DFT (PBE) predicts that triclinic Zn4SiGe3N8 (space group P1, #1) has a longitudinal acoustic velocity (polycrystalline average) of 6.938 km/s, an isotropic aggregate VS of 3.810 km/s and a ΘD (elastic) of 551.7 K.

When NaF (Fm-3m) is measured, the longitudinal speed of sound is 5.666 km/s (isotropic speed), the transverse speed of sound is 3.323 km/s (NaCl structure, polycrystal, derived from elastic constants and density, VRH average) and the Debye temperature is 492 K (NaCl structure, from elastic constants, near 0 K). PET-MAD-S 1.6 (machine-learned potential) predicts that B1 sodium fluoride has a longitudinal acoustic velocity (polycrystalline average) of 5.873 km/s, an isotropic aggregate VS of 3.448 km/s and a ΘD (elastic) of 495.1 K.